Formula, Symmetry, Case, Functional, Result, experiment
cubic Zn2Si, Fd-3m, -, PBEsol, theoretical density 5.775 g cm⁻³; avg. NN distance rNN 2.673 Å; a 7.149 Å; average Si-site bond length (16 nearest neighbors) 2.997 Å, -
tetragonal AgSbF2Br2, P4mm, -, PBE+D3(BJ), theoretical density 5.599 g cm⁻³; avg. NN distance rNN 2.482 Å; a 3.873 Å; c-axis length 8.451 Å; average Ag-site bond length (5 nearest neighbors) 2.775 Å, -
In2PAs, P-4m2, -, PBEsol, theoretical density 5.202 g cm⁻³; avg. NN distance rNN 2.577 Å; a 4.232 Å; c-axis length 5.981 Å; closest interatomic contact involving indium 2.562 Å, -
alpha-Sn, Fd-3m, -, PBE, theoretical density 5.348 g cm⁻³; avg. NN distance rNN 2.882 Å; a 6.656 Å; average Sn-site bond length (4 nearest neighbors) 2.882 Å, "density = 5.76 g/cm³ (gray), a = 6.489 Å (diamond structure)"
LaAgOS, P3m1, -, PBEsol, theoretical density 5.717 g cm⁻³; avg. NN distance rNN 2.393 Å; a 4.135 Å; c-axis length 5.784 Å; average S-site bond length (3 nearest neighbors) 2.399 Å, "LaAgOS (P4/nmm): density = 6.3 g/cm³ (directly measured, not from X-ray cell, measured density)"
trigonal Co2CuAg, P3m1, -, PBE, theoretical density 9.220 g cm⁻³; avg. NN distance rNN 2.507 Å; a 2.643 Å; c-axis length 8.615 Å; average Ag-site bond length (12 nearest neighbors) 2.719 Å, -
GaB2As3, P3m1, -, r2SCAN, theoretical density 5.302 g cm⁻³; avg. NN distance rNN 2.154 Å; a 3.563 Å; c-axis length 18.01 Å, -
Co3Te4, Fd-3m, +2% biaxial strain in the (001) plane, PBE, theoretical density 7.617 g cm⁻³; avg. NN distance rNN 2.478 Å; shortest bond length from Te to its first coordination sphere 2.444 Å; distance from Te to its farthest first-shell neighbor 2.585 Å; perpendicular strain ε⊥ along the (001) normal -2.127 %, -
trigonal Ga2NSb, P3m1, -, PBEsol, theoretical density 6.380 g cm⁻³; avg. NN distance rNN 2.243 Å; a 3.158 Å; c-axis length 24.88 Å; average Sb-site bond length (4 nearest neighbors) 3.066 Å, -
cubic K2CuSbI6, Fm-3m, -, r2SCAN, theoretical density 4.280 g cm⁻³; avg. NN distance rNN 3.103 Å; a 11.67 Å; average I-site bond length (2 nearest neighbors) 2.918 Å, -
hexagonal KCu4In6, P-6m2, -, r2SCAN, theoretical density 7.142 g cm⁻³; avg. NN distance rNN 2.781 Å; a 7.777 Å; c-axis length 4.360 Å; mean radius of the first coordination shell around the copper site 2.760 Å, -
rutile HfO2, -, -, PBEsol, theoretical density 9.389 g cm⁻³; avg. NN distance rNN 2.080 Å; a 4.820 Å; c-axis length 3.205 Å; average Hf-site bond length (6 nearest neighbors) 2.081 Å, HfO2 (phase not stated): density = 10.2 g/cm³
Mn3Ge, Pm-3n, +1% uniaxial strain along [001], PBEsol, theoretical density 8.794 g cm⁻³; avg. NN distance rNN 2.299 Å; shortest bond length from Mn to its first coordination sphere 2.222 Å; distance from Mn to its farthest first-shell neighbor 2.755 Å; mean ε_trans -0.309 %, -
SrZrPd2As2, R3m, -, PBEsol, theoretical density 6.994 g cm⁻³; avg. NN distance rNN 2.632 Å; a 4.364 Å; c-axis length 23.38 Å; mean radius of the first coordination shell around the arsenic site 2.640 Å, -
monoclinic Li3Al2Bi2, C2/m, -, PBEsol, theoretical density 5.112 g cm⁻³; avg. NN distance rNN 2.813 Å; a 16.57 Å; b 4.528 Å; c-axis length 4.383 Å; lattice parameter β (conventional cell) 103.2 degrees, -
monoclinic Pb2Ge2SSeTe2, Pm, -, rev-vdW-DF2, theoretical density 6.719 g cm⁻³; avg. NN distance rNN 2.787 Å; a 4.614 Å; b 4.164 Å; c-axis length 12.06 Å; lattice parameter β (conventional cell) 98.83 degrees, -
In3AlO6, R3, -, PBE, theoretical density 6.485 g cm⁻³; avg. NN distance rNN 2.017 Å; a 5.392 Å; c-axis length 14.26 Å; average In-site bond length (6 nearest neighbors) 2.219 Å, -
monoclinic Sc2O3, C2/m, -, PBEsol, theoretical density 3.842 g cm⁻³; avg. NN distance rNN 2.028 Å; a 11.81 Å; b 3.142 Å; c-axis length 6.728 Å; lattice parameter β (conventional cell) 107.4 degrees, "Sc2O3 (cubic, Ia-3): density = 3.86 g/cm³ (293 K)"
cubic CaLaNi2O6, Fm-3m, -, PBEsol, theoretical density 6.216 g cm⁻³; avg. NN distance rNN 2.026 Å; a 7.485 Å; average Ni-site bond length (6 nearest neighbors) 1.871 Å, -
rock-salt LaP, -, -, PBEsol, theoretical density 5.284 g cm⁻³; avg. NN distance rNN 2.989 Å; a 5.977 Å; average P-site bond length (6 nearest neighbors) 2.989 Å, "density = 5.18 g/cm³ (cubic, theoretical density), a = 6.01 Å (rock-salt)"
Cd2SeS, F-43m, -, PBE, theoretical density 4.996 g cm⁻³; avg. NN distance rNN 2.605 Å; a 12.13 Å, -
hexagonal ZrWO2, P-6, -, PBE, theoretical density 10.53 g cm⁻³; avg. NN distance rNN 2.164 Å; a 4.950 Å; c-axis length 6.848 Å; mean radius of the first coordination shell around the zirconium site 2.199 Å, -
tetragonal K2LiFeH6, P4/mmm, -, PBE, theoretical density 2.055 g cm⁻³; avg. NN distance rNN 1.947 Å; a 3.682 Å; c-axis length 8.764 Å; average Li-site bond length (4 nearest neighbors) 1.841 Å, -
trigonal Al4TeSe2S, P3, -, PBE+D3(BJ), theoretical density 3.505 g cm⁻³; avg. NN distance rNN 2.430 Å; a 6.516 Å; c-axis length 16.45 Å, -
trigonal Hf2SSe2Te, P3m1, -, rev-vdW-DF2, theoretical density 7.395 g cm⁻³; avg. NN distance rNN 2.680 Å; a 3.646 Å; c-axis length 13.16 Å; average Hf-site bond length (6 nearest neighbors) 2.714 Å, -
hexagonal Cs3AuS, P63/mmc, -, r2SCAN, theoretical density 4.061 g cm⁻³; avg. NN distance rNN 3.437 Å; a 8.324 Å; c-axis length 8.555 Å; average Au-site bond length (6 nearest neighbors) 4.162 Å, -
CuAu-ordered In0.5Ga0.5Sb, P-4m2, -, PBE, theoretical density 5.353 g cm⁻³; avg. NN distance rNN 2.754 Å; a 4.540 Å; c-axis length 6.443 Å; average Sb-site bond length (4 nearest neighbors) 2.785 Å, -
orthorhombic NiInSn, Amm2, -, PBEsol, theoretical density 8.545 g cm⁻³; avg. NN distance rNN 2.705 Å; a 3.006 Å; b 3.135 Å; c-axis length 12.05 Å; average Ni-site bond length (12 nearest neighbors) 2.831 Å, -
Ag3SI, Pm-3m, -, PBE, theoretical density 6.447 g cm⁻³; avg. NN distance rNN 2.702 Å; a 4.991 Å; closest interatomic contact involving silver 2.495 Å, "density = 6.86 g/cm³ (β, single crystal, measured density), a = 4.89 Å (diffraction)"
AuAlCr4S8, F-43m, -, PBE, theoretical density 4.453 g cm⁻³; avg. NN distance rNN 2.347 Å; a 10.09 Å; average Au-site bond length (4 nearest neighbors) 2.430 Å, -
orthorhombic Te, Pmma, -, PBEsol, theoretical density 6.788 g cm⁻³; avg. NN distance rNN 3.101 Å; a 9.322 Å; b 3.123 Å; c-axis length 4.289 Å; closest interatomic contact involving tellurium 3.101 Å, Te (rhombic): density = 6.24 g/cm³ (293 K)
cubic Ag2Pb, Fm-3m, -, PBEsol, theoretical density 9.905 g cm⁻³; avg. NN distance rNN 2.845 Å; a 6.570 Å; average Ag-site bond length (4 nearest neighbors) 2.845 Å, -